First-principles data

| crystal | space group | case | measured | functional | mean atomic volume [Å³ per atom] |
|---|---|---|---|---|---|
| tetragonal ordered PbZr0.5Ti0.5O3 | P4/mmm | - | - | SevenNet-l3i5 (machine-learned potential) | 14 |
| CdHfBi2 | R-3m | - | - | PET-OMat-S (machine-learned potential) | 28 |
| trigonal SiC | P3m1 | -1.5% biaxial strain in the (10-10) plane | unstrained SiC (R3m): volume = 10.36 Å³/atom (diffraction) | PET-OMAD-S (machine-learned potential) | 10 |
| chalcopyrite AgInTe2 | - | - | volume = 33.02 Å³/atom (diffraction) | r²SCAN | 34 |
| monoclinic Ga6P4SbAs | Cm | - | - | GFN1-xTB (tight binding) | 24 |
| tetragonal EuSi3 | P4/mmm | - | - | GGA-PBEsol | 17 |
| monoclinic CoCuAl2 | P2/m | - | - | GGA-PBEsol | 12 |
| tetragonal WTeO6 | P4mm | - | - | revTPSS | 14 |
| orthorhombic ordered Si0.5Ge0.25Sn0.25 | Pmma | +0.8% uniaxial strain along [100] | - | GFN1-xTB (tight binding) | 25 |
| tetragonal BaPdNiAs2 | I-4m2 | +1% biaxial strain in the (110) plane | - | MACE-MPA-0 (machine-learned potential) | 22 |
| tetragonal GaBP2 | P-4m2 | - | - | GGA-PBEsol | 15 |
| monoclinic ordered Ge0.25Si0.75O2 | C2/m | +2% biaxial strain in the (010) plane | - | GGA-PBE | 9 |
| YLuAl2O6 | P-3m1 | -1% biaxial strain in the (0001) plane | - | GGA-PBE | 12 |
| BaSO3 | P21/m | - | - | GGA-PBEsol | 16 |
| trigonal ordered Cd0.25Zn0.75Te | P3m1 | - | - | Stillinger-Weber (force field) | 30 |
| thiospinel FeIn2S4 | - | +2.4% uniaxial strain along [001] | - | PET-OMat-S (machine-learned potential) | 22 |
| orthorhombic Nb2CN | Pmm2 | -2% biaxial strain in the (100) plane | - | GGA-PBE | 11 |
| Cd2SSe | P-4m2 | - | - | GGA-PBE | 28 |
| tetragonal CrTiN2 | P4/mmm | +1.2% uniaxial strain along [001] | - | GGA-PBEsol | 9 |
| Heusler TaRu2Al | Fm-3m | - | - | GGA-PBE | 15 |
| monoclinic RuNi3Ge2Si2 | Pm | - | - | MS2 | 13 |
| monoclinic CoPt2NiAl4 | Pm | - | - | GGA-PBEsol | 13 |
| gamma-MoC | - | at 6 GPa | - | GGA-PBE | 10 |
| monoclinic MnZnSb2O7 | C2 | - | - | LDA | 14 |